Computed values

compound; space group; functional; remark; result; observed
hexagonal VWC₂; #194; r2SCAN; -; net moment 0.26 μB/atom; -
tetragonal Ca₃La₂N₃; #139; HSE06; -; volume 22.5 Å³/atom; -
orthorhombic Ba₂SnOS₃; #40; G0W0 with the Bethe-Salpeter equation (from r2SCAN); -; "theoretical optical gap by G0W0 and the Bethe-Salpeter equation 3.94 eV; energy of the lowest direct exciton by G0W0 and the Bethe-Salpeter equation 3.96 eV; theoretical binding energy of the exciton that the optical gap counts 0.53 eV"; -
trigonal indium diiodide; #164; r2SCAN+rVV10; -; "density 5.48 g/cm³; energy above competing phases 100 meV/atom; cohesive energy 2.33 eV/atom; states at Fermi level 0.70 per eV per atom"; InI2 (Pnna): density 4.71 g/cm³ (298 K)
tetragonal RbIn₄; #139; r2SCAN; -; energy of formation -0.24 eV/atom; -
elpasolite Rb₂KGaF₆; #225; r2SCAN; -; "density 3.85 g/cm³; energy above competing phases -22 meV/atom; cohesive energy 4.11 eV/atom"; -
tetragonal BaPbUO₆; #129; r2SCAN; -; "density 7.37 g/cm³; energy above competing phases 82 meV/atom; cohesive energy 5.58 eV/atom"; -
trigonal Lu₃Y₂P₄; #164; PBE; -; "density 6.50 g/cm³; energy above competing phases 47 meV/atom; cohesive energy 5.26 eV/atom; states at Fermi level 0.43 per eV per atom"; -
Ti3Al4; P-6m2; r2SCAN; -; "density 3.72 g/cm³; energy above competing phases 116 meV/atom; cohesive energy 4.40 eV/atom; states at Fermi level 0.64 per eV per atom"; -
LiZr2Sb3; P-4m2; r2SCAN; -; "density 6.67 g/cm³; energy above competing phases 113 meV/atom; cohesive energy 4.06 eV/atom; states at Fermi level 0.33 per eV per atom"; -
tetragonal Ba₂UTiO₆; #139; r2SCAN+U; -; "density 7.27 g/cm³; energy above competing phases -28 meV/atom"; -
orthorhombic rubidium calcium chloride; #63; r2SCAN; -; volume 29.2 Å³/atom; -
NaCu3TiSe4; P-43m; r2SCAN; -; volume 22.4 Å³/atom; -
monoclinic La₂CdPtO₆; #14; r2SCAN+rVV10; -; energy of formation -2.43 eV/atom; -
orthorhombic potassium thioantimonate; #36; r2SCAN+rVV10; -; "density 2.69 g/cm³; energy above competing phases -42 meV/atom; cohesive energy 3.31 eV/atom"; -
orthorhombic K₂LiSb; #63; an optimally tuned hybrid with spin-orbit coupling; -; theoretical band gap 1.91 eV; -
Gd3GaO6; Cmc21; PBE; -; "largest atomic moment 6.80 μB; magnetisation 0.00 T; lead of parallel spins over the best other order -6 meV per magnetic atom"; -
triclinic C₆N₄S₆; #2; r2SCAN+D4; -; theoretical band gap 1.72 eV; -
cubic TaIr₃B; #221; r2SCAN; -; volume 13.9 Å³/atom; -
cubic CsPtSn; #215; r2SCAN; -; "density 6.28 g/cm³; energy above competing phases 345 meV/atom; cohesive energy 3.36 eV/atom"; -
monoclinic BaCr₂O₄; #11; r2SCAN; -; energy of formation -2.63 eV/atom; -
cubic Cs₂AuSbBr₆; #225; r2SCAN+rVV10; -; net moment 0.00 μB/atom; -
hexagonal RbSnBi; #186; PBE; -; volume 42.5 Å³/atom; -
monoclinic potassium aurate; #15; r2SCAN; -; volume 20.0 Å³/atom; KAuO2 (Pmmm): volume 15.75 Å³/atom (diffraction)
cubic Sm₃AgC; #221; PBEsol; -; energy to lift an f electron into the empty bands, in the Hubbard-I limit 4.7 eV; -
rhombohedral LuScFeNi₆; #166; r2SCAN; -; "density 8.72 g/cm³; energy above competing phases 26 meV/atom; cohesive energy 4.89 eV/atom; states at Fermi level 0.83 per eV per atom"; -
trigonal Li₆O(O₂)₂; #157; r2SCAN; -; "density 2.16 g/cm³; energy above competing phases 55 meV/atom; cohesive energy 3.75 eV/atom"; -
rhombohedral Mn₃GeTe₂; #166; r2SCAN; -; "density 6.31 g/cm³; energy above competing phases 142 meV/atom; cohesive energy 3.32 eV/atom; states at Fermi level 0.20 per eV per atom"; -
Mn2PbSb; P-6m2; r2SCAN; -; "largest atomic moment 3.89 μB; magnetisation 0.00 T; size of the spin polarisation at Fermi level 0.0 %; lead of parallel spins over the best other order -42 meV per magnetic atom"; -
monoclinic Cd(OH)Cl·2H₂O; #8; r2SCAN+rVV10; -; "density 3.14 g/cm³; energy above competing phases 36 meV/atom; cohesive energy 3.42 eV/atom"; -
RbNd2CuS4; Cmcm; PBE; -; volume 25.6 Å³/atom; volume 24.82 Å³/atom (diffraction)
orthorhombic LiV₂O₅; #36; r2SCAN+U+rVV10; the magnetic order is undecided; "largest atomic moment 0.62 μB; magnetisation 0.12 T"; -